Computed values

Formula	Symmetry	System	Theory	Remark	Result	experiment
Ruddlesden-Popper distrontium stannate	I4/mmm	at 1.5 GPa	MVS	-	mh* (harmonic average over directions) 1.396 m0	-
beta-trilithium tantalate	C2/c	-3% uniaxial strain along [100]	DFT-PBEsol	doubtful	mh* (harmonic average over directions) 1.827 m0	-
Ag1 Al1 Y1	P6_3/mmc	-	DFT-r2SCAN	-	formation energy per atom -0.44 eV per atom	-
Ag2 Ge1 Hg1 S4	Pmn2_1	on the lattice of Ag2HgGeSe4	mBEEF	-	median energy of optical excitations 4.359 eV	-
Cu1 Ga3 Y2 Zn4	P-4m2	-1% biaxial strain in the (100) plane	r2SCAN+SOC	doubtful	average DOS within approximately ±0.2 eV of the Fermi level 0.305 states/eV per atom	-
HfTa2Ge2	P4/mbm	-2% uniaxial strain along [110]	DFT-HSE06	-	calculated band-gap energy 0.00 eV	-
Mo1 V7	P4/mmm	on the lattice of Nb7Mo	r2SCAN+SOC	-	average DOS within approximately ±0.2 eV of the Fermi level 2.105 states/eV per atom	-
In1 Na1 Se2	I-42d	-	DFT-HSE06	-	average volume per atom 30.7 Å³/atom	In1 Na1 Se2 (R-3m): volume 23.79 Å³/atom (diffraction)